HfZrRh4 (F-43m) was studied in WC, where its average volume per atom equals 16.2 Å³/atom.
Cu3SbS4 (No. 215) was studied in optB88-vdW (remark: without LO-TO splitting), where its maximum zone-center phonon frequency (no LO-TO splitting) equals 288 cm⁻¹. In experiments on Cu3SbS4 (I-42m), the highest zone-centre phonon is 340 cm⁻¹ (nanostructure, micro-Raman).
LaYPt2B2N2 (No. 99) was studied in PBEsol, where its formation energy from the elements equals -1.20 eV/atom.
Within SevenNet-0 (machine-learned potential), TaWRu (No. 38) is found to have a formation energy from the elements of -0.22 eV/atom.
Within PET-OMAD-S (machine-learned potential), Si4GeSn3 (No. 160) (+1% (0001) biaxial strain) is found to have an E_strained − E_unstrained of 1.610 meV/atom and an average in-plane stress (tensile positive) of 1.028 GPa.
CaB2TiO6 (R-3c) was studied in r²SCAN (remark: without LO-TO splitting), where its maximum zone-center phonon frequency (no LO-TO splitting) equals 1231 cm⁻¹.
Ga3Al3P2As4 (No. 156) was studied in LDA, where its me* equals 0.15 m_e.
SnGeSi8 (R3m) was studied in HSE06, where its computed bandgap energy equals 0.47 eV.
Rh2MgIn (P4/mmm) was studied in r²SCAN (remark: without LO-TO splitting), where its maximum zone-center phonon frequency (no LO-TO splitting) equals 310 cm⁻¹.
Within HSE06, CoTlSi (No. 11) is found to have a formation energy from the elements of 0.22 eV/atom.
Within r2SCAN+D3(BJ), Al4AsSb3 (No. 156) is found to have a harmonic mean of the directional hole effective masses of 0.263 m_e.
VMnGa (No. 107) (-0.75% uniaxial deformation along [001]) was studied in r²SCAN, where its lowest zone-center optical phonon frequency (negative if imaginary) equals 195.8 cm⁻¹.